Calculated properties

Crystal, Symmetry, System, experimental value, Functional, Remark, Highest Γ-point phonon frequency [cm⁻¹]
cubic double perovskite WZnBa2O6, -, ε_biax = +1.2% in the (110) plane, "unstrained WZnBa2O6 (Fm-3m): highest zone-centre phonon = 822 cm⁻¹ (powder, Raman)", PET-OMAD-S (machine-learned potential), without LO-TO splitting, 790
La2CuO4, Cmce, -, "highest zone-centre phonon = 684 cm⁻¹ (10 K, infrared reflectance with Kramers-Kronig analysis)", PBEsol, without LO-TO splitting, 662
AlGa5In2As8, "P3m1, No. 156", -, -, GFN1-xTB (tight binding), without LO-TO splitting, 327
PbHgAg2S2TeSe, "P1, No. 1", -, -, PBEsol, without LO-TO splitting, 262
PbZn3SSe3, Pmm2, on the lattice of PbCd3SSe3, -, r2SCAN, without LO-TO splitting, 217
GeSn2C3, "P3m1, No. 156", -, -, r2SCAN, without LO-TO splitting, 741
orthorhombic WP2, -, ε_biax = +2% in the (001) plane, "unstrained WP2 (Cmc21): highest zone-centre phonon = 550 cm⁻¹ (single crystal, Raman scattering)", r2SCAN, without LO-TO splitting, 532
HgSn3Pb2Se6, "Cm, No. 8", -, -, r2SCAN, without LO-TO splitting, 175